First-principles data

Within r2SCAN, Ti4CoPd (P4/mmm) is found to have a transverse speed of sound in a polycrystal of 3.174 km/s and an elastic Debye temperature of 426.5 K.
A two-dimensional crystal of WMo2S6 was studied in HSE06, where its mean electron mass equals 0.34 electron masses.
TiFe4Zn (#216) (+1.6% (110) biaxial strain) was studied in r2SCAN (remark: doubtful), where its density of states within about 0.2 eV of the Fermi level equals 0.759 states/eV per atom, its spin polarisation near the Fermi level equals -39.41 % and its largest spin moment on one atom equals 2.166 μB.
C6H11F6N2P (#14) was studied in rVV10 (remark: doubtful: two programs disagree under rVV10), where its volume equals 9.3 Å³ per atom. Experimentally, it has a volume of 9.88 Å³/atom (173 K, diffraction).